Calculations on Ba4Zr3TiO12 (P4/mmm) (at 2 GPa) with rigid-ion Morse (force field) yield a cell volume per atom of 14 A^3/atom. With r2SCAN, we obtain for LaAlO3 (P21/m, No. 11) a cell volume per atom of 14 A^3/atom. In the lab, LaAlO3 (Pm-3m) shows a volume of 11.11 Å³/atom (diffraction). Calculations on Pb6CdSTe6 (R3m, No. 160) (ε_biax = -0.5% in the (0001) plane) with GFN1-xTB (tight binding) yield a cell volume per atom of 29 A^3/atom. Calculations on SnGe4Se5 (C2/m) (-0.5% uniaxial strain along [100]) with GAM yield a cell volume per atom of 26 A^3/atom. With r2SCAN+D3(BJ), we obtain for C14H12O8S4 (P-1) (-2% biaxial strain in the (001) plane) a cell volume per atom of 11 A^3/atom. When unstrained C14H12O8S4 (P-1) is measured, the volume is 11.43 Å³/atom (100 K, diffraction). With PBEsol, we obtain for Y2Cr2Si3 (C2/m, No. 12) a cell volume per atom of 18 A^3/atom. Calculations on MoPt2 (Immm) (at 8 GPa) with r2SCAN yield a cell volume per atom of 15 A^3/atom. As measured, MoPt2 (Immm) at ambient pressure has a volume of 15.06 Å³/atom (diffraction). Calculations on Ta2WMo6 (C2/m, No. 12) (under uniaxial strain of +2% in the [001] direction) with r2SCAN yield a cell volume per atom of 16 A^3/atom. With mBEEF, we obtain for TiNbN2 (P4/mmm) (+1.6% biaxial strain in the (001) plane) a cell volume per atom of 10 A^3/atom. Calculations on Ni4AgCu (Amm2, No. 38) with HISS (remark: doubtful) yield a cell volume per atom of 13 A^3/atom. Calculations on LaInS2 (R-3m, No. 166) (ε_biax = +1.5% in the (0001) plane) with PET-OMat-S (machine-learned potential) yield a cell volume per atom of 30 A^3/atom. Calculations on CSe2 (Cmce, No. 64) with r2SCAN+D3(BJ) yield a cell volume per atom of 29 A^3/atom. Calculations on Fe6CN2 (P-31m) (at 20 GPa) with SevenNet-0 (machine-learned potential) yield a cell volume per atom of 9 A^3/atom. Calculations on Ge6Si3C (I-4m2, No. 119) with PET-OMat-S (machine-learned potential) yield a cell volume per atom of 20 A^3/atom. Calculations on Pu2C3-type Y2C3 (under uniaxial strain of +1.6% in the [001] direction) with PET-OMat-S (machine-learned potential) yield a cell volume per atom of 14 A^3/atom. Calculations on RbGeCl3 (R-3) with HSE06 yield a cell volume per atom of 39 A^3/atom. Measurements on RbGeCl3 (P21/m) find a volume of 30.86 Å³/atom (diffraction). With SevenNet-0 (machine-learned potential), we obtain for FeRuAg2O8 (I-4) a cell volume per atom of 12 A^3/atom. Calculations on Ta6FeBi2 (P-62m, No. 189) with AM05 yield a cell volume per atom of 18 A^3/atom. With HSE06, we obtain for scheelite-type BaMoO4 (I41/a, No. 88) (under uniaxial strain of +1.5% in the [100] direction) a cell volume per atom of 17 A^3/atom. Experimentally, unstrained BaMoO4 (I41/a) has a volume of 16.67 Å³/atom (298 K, diffraction). Calculations on W2Ge (P-31m, No. 162) with PBEsol yield a cell volume per atom of 18 A^3/atom. Calculations on CaYLi2Sn2 (P-3m1, No. 164) with r2SCAN yield a cell volume per atom of 24 A^3/atom. Calculations on SrCaAu2Al2 (P-3m1, No. 164) with r2SCAN yield a cell volume per atom of 24 A^3/atom. With r2SCAN, we obtain for LaPdZn (Pnma, No. 62) (under uniaxial strain of -1% in the [001] direction) a cell volume per atom of 22 A^3/atom. Calculations on FeMn (Pm-3m, No. 221) with r2SCAN yield a cell volume per atom of 12 A^3/atom.